crystal  symmetry  system  functional  remark  result  observed
Sc3InO  Pm-3m  +1.5% uniaxial strain along [111]  WC  -  theoretical electronic band gap 0.00 eV  -
FeB-type MnB  -  uniaxial strain ∥ [010]: -1.5%  PET-OMat-S (machine-learned potential)  -  cell volume per atom 8.3 Å³/atom  unstrained MnB (Pnma): volume 8.58 Å³/atom (diffraction)
orthorhombic C2Cl4N3P  #63  biaxially strained by -0.5% in the (001) plane  HSE06+D3  -  theoretical electronic band gap 4.93 eV  -
full-Heusler VFe2Al  -  biaxially strained by -0.5% in the (001) plane  PET-OMat-S (machine-learned potential)  without LO-TO splitting  highest Γ-point phonon frequency 383 cm^-1  -